Calculated properties

- cubic perovskite CsPbCl3: PBE length of lattice vector a 5.729 Å, D_calc 3.943 g/cm3, mean nearest-neighbour distance 3.102 Å, shortest Pb–X distance (X any atom) 2.864 Å; vs observed: a = 5.61 Å (cubic perovskite), density = 4.168 g/cm³ (cubic perovskite, 323 K, X-ray)
- GeSi3C4 (Cm), +1.5% shear strain between [001] and [010]: r2SCAN calculated energy band gap 2.6 eV
- CdSnO3 (#12), +1.6% biaxial strain in the (100) plane: MACE-MPA-0 (machine-learned potential) volume per atom 14 Å³/atom
- L10 PdHg: PBEsol heat of formation -0.2 eV per atom; vs observed: formation enthalpy = -11.3 kcal/mol
- SnSi3O8 (#12): PBEsol calculated energy band gap 3.0 eV
- MgGePb2N4 (Fmm2): PBEsol electronic density of states near the Fermi level (within about 0.4 eV) 0.333 states/eV per atom, energy relative to the I-4 ordering 44.46 meV per atom
- Pb2SnTiO6 (#225), -2.25% biaxial strain in the (001) plane: PBEsol+U volume per atom 12 Å³/atom
- MgHfSi (#194): PET-MAD-S 1.6 (machine-learned potential) compression modulus 104 GPa
- Al8N5P3 (#156): PET-OMat-S (machine-learned potential) heat of formation -0.9 eV per atom
- α-PbO2-type SnO2 (Pbcn): PBEsol volume per atom 12 Å³/atom; vs observed: SnO2 (P42/mnm): volume = 11.92 Å³/atom (diffraction)
- Au, at 4 GPa: r2SCAN electronic density of states near the Fermi level (within about 0.2 eV) 0.265 states/eV per atom, mean carrier speed at the Fermi energy 14.27 10⁵ m/s
- NaCu2 (Fd-3m): r2SCAN compression modulus 70 GPa
- Ca2H2ClBr (#99): PBE+D3(BJ) (remark: doubtful) harmonic average of the effective mass of holes over crystal directions 2.071 m0
- HgZn3Te4 (#38), -3% uniaxial strain along [010], other dimensions held: mBJ calculated energy band gap 1.5 eV
- LaZn (Pm-3m): r2SCAN electronic density of states near the Fermi level (within about 0.2 eV) 1.008 states/eV per atom, mean carrier speed at the Fermi energy 4.052 10⁵ m/s, Voigt–Reuss–Hill shear modulus 26.51 GPa, Hill Young's modulus EH 67.44 GPa, elastic stiffness coefficient c11 72.03 GPa, elastic stiffness coefficient c12 37.99 GPa
- In3PAs2 (#25): PBEsol compression modulus 59 GPa